DFT results

Compound	Symmetry	System	observed	Functional	Remark	Result
Al1 Ir1 Mg1 Rh1	#216	(110) face, 10.7 Å film	-	r2SCAN meta-GGA	-	computed VBM–CBM gap 0.00 eV
Cu1 O6 Sr1 Te1	#149	neutral Li_i center, 27-atom cell, from the pure elements	-	DFT (PBEsol)	-	defect formation enthalpy ΔHf -3.63 eV
Ag1 Au3 In3 Pd2	#189	neutral In_Au center, 27-atom cell, from the pure elements	-	GAM	doubtful: it includes the strain energy of another functional's geometry	defect formation enthalpy ΔHf 0.10 eV
Al4 As1 In1 P1 Sb3	#8	-	-	HSE06 hybrid DFT	-	formation energy -0.36 eV/atom
C4 Ti5 W3	#160	-	-	DFT (PBEsol)	-	density of states within about 0.4 eV of the Fermi energy 0.668 states/eV per atom
CdAlSbSe	R3m	(11-20) surface, 15.2 Å film	-	DFT (PBEsol)	-	surface energy per unit area 0.46 J m-2
Ti2VSi2Ge	Cmmm	-	-	r²SCAN+rVV10	-	formation energy -0.45 eV/atom
tantalum monoboride	#63	(100) face, 9.8 Å film	TaB (Cmcm): work function = 2.9 eV	r2SCAN meta-GGA	-	WF 4.26 eV
Fe1 O6 Pd2	-	free-standing 2D crystal	-	r2SCAN meta-GGA	-	a-axis lattice constant 5.210 Å; thickness excluding van der Waals radii 1.923 Å
LiTl	Pm-3m	(110) surface, 16.9 Å film	-	HISS	-	WF 3.61 eV
Co8PdS8	I4/mmm	Zn substituting for Co, 1 in 16	-	HSE06 hybrid DFT	-	substitutional energy 0.05 eV
fluorite-type PtIn2	-	Na_Pt center, 1 in 8	-	TM	doubtful: it includes the strain energy of another functional's geometry	substitutional energy 2.66 eV
Bi1 I6 In1 Rb2	#146	Br_I center (site 2 of 2), 1 in 24	-	HSE06 hybrid DFT	-	a-axis lattice constant 8.821 Å; c 22.15 Å; ⟨d⟩ from the doped site to its 2 NNs 3.063 Å; volume change per atom -0.593 %
ordered Mg0.5Zn0.5Te	#33	(010) face, 17.7 Å film	-	HISS	-	CBM depth below vacuum 2.97 eV
Sc3 Te4	#55	neutral v_Sc center (site 2 of 2), 28-atom cell, Sc-rich	-	r2SCAN meta-GGA	-	defect formation enthalpy ΔHf 2.11 eV
Al3 Pt2 Rh1	#123	(110) face, 6.2 Å film	-	optB88-vdW	-	WF 4.83 eV
In2Ga5Sb7	R3m	neutral Ga vacancy (site 4 of 5), 42-atom cell	-	r²SCAN+D3(BJ)-ATM	doubtful: the moment doesn't fit the electron count, so bands are partly filled on this k-mesh	net spin magnetization integrated over the cell 0.649 μ_B; highest spin moment of any atom 0.111 μ_B
Pd5 Pt4 Zn4	-	film with its surfaces parallel to the (110) planes, about 14 Å thick (on the ordered crystal's own axes), with Ir for the outermost Pt	-	DFT (PBEsol)	-	density of states within about 0.2 eV of the Fermi energy 0.818 states/eV per atom; spin polarization around the Fermi energy -16.38 %; highest spin moment of any atom 0.588 μ_B
BiIn3Se6	P21/m	-	-	DFT (PBEsol)	-	orientationally averaged effective hole mass (harmonic average) 1.350 m0; G_Hill 14.78 GPa; E_VRH 37.12 GPa; ν (Hill average) 0.256; longitudinal acoustic velocity (polycrystalline average) 2.647 km/s
tantalum ditelluride	#160	-	TaTe2 (C2/m): volume = 26.32 Å³/atom (diffraction)	r²SCAN+D3(BJ)	-	atomic volume 27.1 Å^3/atom
Au2In	I4/mcm	(101) surface, 9.1 Å film	-	r²SCAN+D3(BJ)-ATM	-	density of states within about 0.2 eV of the Fermi energy 0.325 states/eV per atom
In1 Mg1 Sc2	#63	Pb_In center, 1 in 12	-	r2SCAN meta-GGA	-	substitutional energy 0.07 eV
Cu1 Ga1 Zr1	#216	Sc_Zr center, 1 in 8	-	r2SCAN meta-GGA	-	a-axis lattice constant 5.960 Å; ⟨d⟩ from the doped site to its 4 NNs 2.578 Å; volume change per atom 0.194 %
Bi3 In1 Sb2 Te9	-	free-standing 2D crystal	-	r2SCAN meta-GGA	doubtful	CBM depth below vacuum 4.53 eV
Cu8 Mg3 Sr1	#156	Cd_Mg center (next to 12 Cu and 4 Mg), 1 in 9	-	mBEEF	doubtful: it includes the strain energy of another functional's geometry	substitutional energy 0.45 eV
Ca1 Rh1 Zn1	#12	Ga_Zn center, 1 in 12	-	HSE06 hybrid DFT	-	density of states within about 0.4 eV of the Fermi energy 0.362 states/eV per atom
Ba3ZrFe2O9	P-3m1	-	-	GAM	doubtful: it includes the strain energy of another functional's geometry	formation energy -1.96 eV/atom
Zr4TaNb3N8	Amm2	neutral Nb vacancy (site 1 of 3), 32-atom cell	-	r2SCAN meta-GGA	-	average outward relaxation of the first-neighbor shell around the defect 0.100 Å; largest host-atom relaxation distance 0.129 Å
Co1 La1 N3	#12	Fe_Co center, 25% Fe	-	r2SCAN meta-GGA	doubtful	net spin magnetization integrated over the cell 1 μ_B; highest spin moment of any atom 1.662 μ_B
Bi1 P1 Sc2	#166	(11-20) face, 5.7 Å film	-	r2SCAN meta-GGA	-	density of states within about 0.2 eV of the Fermi energy 0.594 states/eV per atom
As4 Ni4 Ti3	#121	P_As center (site 2 of 2), 1 in 12	-	GW (G0W0@PBEsol)	-	computed largest energy gap near the Fermi level 0.969 eV; computed E_LUMO − E_HOMO 0.969 eV
W4STe7	P3m1	Sb substituting for Te (site 1 of 7), 1 in 28	-	r²SCAN+rVV10	-	a-axis lattice constant 3.483 Å; c 28.01 Å; ⟨d⟩ from the doped site to its 3 NNs 2.759 Å; volume change per atom -0.266 %